L10 PtNi in P4/mmm, no. 123 | DFT-LDA | total magnetic moment per atom: 0.00 μ_B/atom [experiment: PtNi (disordered, Fm-3m): saturation moment per atom 0.25 μB (disordered, vibrating sample magnetometer)]
CoPtSrAs2 in P21/c, no. 14 | GGA-PBE | total magnetic moment per atom: 0.00 μ_B/atom
TiFe2BaO6 in R3, no. 146 | PBE+U | total magnetic moment per atom: 0.00 μ_B/atom
Ni3MgO4 in R-3m, no. 166 | GGA-PBE | total magnetic moment per atom: 0.00 μ_B/atom
FeAlP2S6, two-dimensional structure, +2.4% uniaxial strain along a shortest lattice vector, other dimensions held | GGA-PBEsol | total magnetic moment per atom: 0.30 μ_B/atom
Ba2FeVO6 in Pmm2, -4.5% biaxial strain in the (100) plane | HSE06 hybrid DFT | total magnetic moment per atom: 0.43 μ_B/atom
Ni3Y in Pm-3m, no. 221 | r2SCAN+rVV10 | total magnetic moment per atom: 0.12 μ_B/atom [experiment: Ni3Y (R-3m): saturation moment per atom 0.04 μB]
WMnFe4 in P63mc | rSCAN | total magnetic moment per atom: 1.86 μ_B/atom
PbMn6GeC2 in P4/mmm, no. 123 | r2SCAN meta-GGA | total magnetic moment per atom: 1.64 μ_B/atom
NbCo2 in P-3m1 | GGA-PBE | total magnetic moment per atom: 0.91 μ_B/atom
CrNaSe2 in C2/m, no. 12, at 2 GPa | mBJ (remark: not the ground state) | total magnetic moment per atom: 0.00 μ_B/atom [experiment: CrNaSe2 (R-3m) at ambient pressure: saturation moment per atom 0.75 μB (single crystal, in a saturating field, 2 K, SQUID magnetometry)]
Fe6TiGe6 in P6/mmm, no. 191 | optB88-vdW | total magnetic moment per atom: 0.73 μ_B/atom
MnPbCl6 in R3 | r2SCAN meta-GGA | total magnetic moment per atom: 0.38 μ_B/atom
Mn6AlBSb in P-6, spins ferromagnetic | WC | total magnetic moment per atom: 1.21 μ_B/atom
cubic Mn3O4 | GGA-PBEsol | total magnetic moment per atom: 0.41 μ_B/atom [experiment: Mn3O4 (spinel, I41/amd): saturation moment per atom 0.2643 μB (single crystal, magnetometry)]
honeycomb IrNa2O3, +2.25% uniaxial strain along [100], other dimensions held | GGA-PBE | total magnetic moment per atom: 0.17 μ_B/atom
CuCo in Pmmn, no. 59 | GGA-PBEsol | total magnetic moment per atom: 0.74 μ_B/atom
Ti2NbHfO8 in Pmmm, no. 47, +2% biaxial strain in the (100) plane | r2SCAN meta-GGA | total magnetic moment per atom: 0.08 μ_B/atom
CoFe7 in P2/m, no. 10, -1% uniaxial strain along [010] | GGA-PBEsol | total magnetic moment per atom: 2.20 μ_B/atom
CoBrCl, sheet | HSEsol | total magnetic moment per atom: 1.00 μ_B/atom
CdCrSTe in P3m1, no. 156, +0.5% uniaxial strain along [1-100] | GGA-PBEsol | total magnetic moment per atom: 0.86 μ_B/atom
PtPdEuAs2 in P4/nmm, no. 129 | WC | total magnetic moment per atom: 1.36 μ_B/atom
Co3Fe in Cmmm, no. 65, +2.25% uniaxial strain along [001] | GGA-PBE | total magnetic moment per atom: 1.85 μ_B/atom
zincochromite (Cr2ZnO4), -2.4% biaxial strain in the (001) plane | optB86b-vdW+U (remark: not the ground state) | total magnetic moment per atom: 0.86 μ_B/atom
AlMn6Ge in P4/mmm, no. 123 | GGA-PBEsol (remark: not the ground state) | total magnetic moment per atom: 1.26 μ_B/atom
MoMnN2 in P63/mmc, no. 194 | r2SCAN meta-GGA | total magnetic moment per atom: 0.66 μ_B/atom
TlFe3Se3 in P63/m, no. 176, spins alternating (0001) planes | optB86b-vdW | total magnetic moment per atom: 0.00 μ_B/atom
Fe3Pt2Pd3Ag4 in P2/m | GGA-PBEsol (remark: not the ground state) | total magnetic moment per atom: 0.96 μ_B/atom
Fe2MgB2 in I4/mmm, no. 139 | LDA (VWN) (remark: not the ground state) | total magnetic moment per atom: 0.43 μ_B/atom
GeCrTe3 in R-3, +2% biaxial strain in the (0001) plane | LDA+U | total magnetic moment per atom: 0.60 μ_B/atom [experiment: unstrained GeCrTe3 (layered van der Waals honeycomb, R-3): saturation moment per atom 0.6 μB (single crystal, 2 K, isothermal magnetization)]
Mn4Cr3BaO12 in R-3, no. 148 | PBE+U | total magnetic moment per atom: 1.20 μ_B/atom
CoK2I4 in P21/m, no. 11, +0.8% biaxial strain in the (001) plane | GGA-PBEsol | total magnetic moment per atom: 0.43 μ_B/atom